{"formula": "Ca2LaInS4", "sg": "Imma", "case": "Imma chemical order, 62% hetero-pairs", "xc": "PET-OMat-S+D3(BJ) (machine-learned potential)", "E_form [eV per atom]": -1.85}
{"formula": "WSn4S8Se2", "sg": "P3m1", "xc": "OFR2", "remark": "doubtful: it includes the strain energy of another functional's geometry", "E_form [eV per atom]": -0.45}
{"formula": "NbMo3C4", "sg": "Fmm2", "xc": "DFT-HSE06", "E_form [eV per atom]": -0.19}
{"formula": "VI3 (vanadium triiodide)", "sg": "C2/m", "measured": "VI3 (BiI3 type, R-3): formation enthalpy = -67 kcal/mol, or -0.726 eV/atom (298 K)", "xc": "PET-OMat-S (machine-learned potential)", "remark": "doubtful: it includes the strain energy of another functional's geometry", "E_form [eV per atom]": -0.64}
{"formula": "Ir2CuAl", "sg": "P4/mmm", "xc": "PET-OMat-S (machine-learned potential)", "E_form [eV per atom]": -0.38}
{"formula": "Co2CuPtPd2Si6", "sg": "Pm", "xc": "MACE-MPA-0 (machine-learned potential)", "remark": "doubtful: the cells may differ in a second way, such as a distortion that only some of them made, so their differences needn't come from the stated change", "E_form [eV per atom]": -0.31}
{"formula": "MgGa2Te4", "sg": "I422", "xc": "DFT-HSE06", "remark": "doubtful: it includes the strain energy of another functional's geometry", "E_form [eV per atom]": -0.42}
{"formula": "Pb3Hg3S2Te4", "sg": "P3m1", "xc": "DFT (LDA)", "remark": "doubtful: it includes the strain energy of another functional's geometry", "E_form [eV per atom]": -0.14}
{"formula": "Sn5Se3Te2", "sg": "R-3m", "xc": "DFT-r2SCAN", "E_form [eV per atom]": -0.34}
{"formula": "SrCu", "sg": "Pm-3m", "xc": "LAK", "remark": "doubtful: it includes the strain energy of another functional's geometry", "E_form [eV per atom]": 0.07}
{"formula": "HfSi3O8", "sg": "C2/m", "xc": "revTPSS", "remark": "doubtful: it includes the strain energy of another functional's geometry", "E_form [eV per atom]": -2.81}
{"formula": "Fe2As2O7", "sg": "C2/m", "xc": "PBE+U", "E_form [eV per atom]": -1.69}
{"formula": "Pb4GeTe5", "sg": "I4", "xc": "DFT-r2SCAN", "E_form [eV per atom]": -0.40}
{"formula": "LiScZrCoCu2Al3", "sg": "Pm", "xc": "DFT-r2SCAN", "E_form [eV per atom]": -0.32}
{"formula": "MgInGaSiO6", "sg": "R3", "xc": "BEEF-vdW", "E_form [eV per atom]": -2.20}
{"formula": "WMo2NbO8", "sg": "P2/m", "xc": "DFT-PBEsol", "E_form [eV per atom]": -2.12}
{"formula": "W8SiC3", "sg": "R-3m", "xc": "AM05", "remark": "doubtful: it includes the strain energy of another functional's geometry", "E_form [eV per atom]": 0.28}
{"formula": "Mg4FeSTe4", "sg": "I-4", "xc": "DFT-HSE06", "remark": "doubtful: it includes the strain energy of another functional's geometry", "E_form [eV per atom]": -0.98}
{"formula": "NiAgSn8", "sg": "C222", "xc": "DFT (LDA)", "remark": "doubtful: it includes the strain energy of another functional's geometry", "E_form [eV per atom]": -0.07}
{"formula": "V2MoSe4Te2", "sg": "P-6m2", "xc": "vdW-DF-cx", "remark": "doubtful: it includes the strain energy of another functional's geometry", "E_form [eV per atom]": -0.53}
{"formula": "SrSnS2", "sg": "R-3m", "xc": "RPA@r²SCAN", "remark": "doubtful: it includes the strain energy of another functional's geometry", "E_form [eV per atom]": -1.46}
{"formula": "KLiNb2Se6", "sg": "R3", "xc": "DFT-r2SCAN", "E_form [eV per atom]": -1.04}
{"formula": "Ir6Zn3Al2Ga", "sg": "Cmmm", "xc": "vdW-DF", "remark": "doubtful: it includes the strain energy of another functional's geometry", "E_form [eV per atom]": -0.50}
{"formula": "Zn4TeSSe2", "sg": "P1", "xc": "PET-OMat-S (machine-learned potential)", "E_form [eV per atom]": -0.65}
{"formula": "Co2Pt2PdNi", "sg": "P4mm", "xc": "AM05", "remark": "doubtful: it includes the strain energy of another functional's geometry", "E_form [eV per atom]": -0.04}
{"formula": "Fe5PtNi6", "sg": "Immm", "xc": "SevenNet-l3i5 (machine-learned potential)", "E_form [eV per atom]": -0.11}
{"formula": "metacinnabar (mercury sulfide)", "measured": "formation enthalpy = -46.7 kJ/mol (298.15 K, critically selected value)", "xc": "LDA+SOC", "remark": "doubtful: it includes the strain energy of another functional's geometry", "E_form [eV per atom]": -0.25}
{"formula": "Sb2Te2Se", "sg": "Immm", "xc": "MACE-MPA-0 (machine-learned potential)", "E_form [eV per atom]": -0.13}
{"formula": "Hf6C2B", "sg": "P-31c", "xc": "DFT-PBEsol", "E_form [eV per atom]": -0.56}
{"formula": "Zr2Rh2GaAl", "sg": "P-6m2", "xc": "DFT-r2SCAN", "E_form [eV per atom]": -0.82}
{"formula": "MgZnHg2SeTe3", "sg": "Amm2", "xc": "vdW-DF2", "remark": "doubtful: it includes the strain energy of another functional's geometry", "E_form [eV per atom]": -0.35}
{"formula": "Mg2BeZn2Te5", "sg": "I-4m2", "xc": "DFT-HSE06", "E_form [eV per atom]": -0.72}